Simulation summary

LiNbO3-type ZnTiO3 in R3c by HSE06 => a 5.087 Å, length of lattice vector c 13.74 Å, ρ_calc 5.217 g/cm³, average nearest-neighbor distance 1.887 Å, smallest first-neighbour distance of titanium 1.853 Å, longest Ti–neighbour distance in the first coordination sphere 1.853 Å; vs expt.: a = 5.095, c = 13.718 Å (powder X-ray diffraction); ZnTiO3 (R-3): density = 5.16 g/cm³
CoCu11 in C2/m by r2SCAN => a 8.396 Å, unit-cell parameter b 7.615 Å, length of lattice vector c 4.377 Å, ρ_calc 9.143 g/cm³, average nearest-neighbor distance 2.526 Å, β angle of the conventional unit cell 100.3 degrees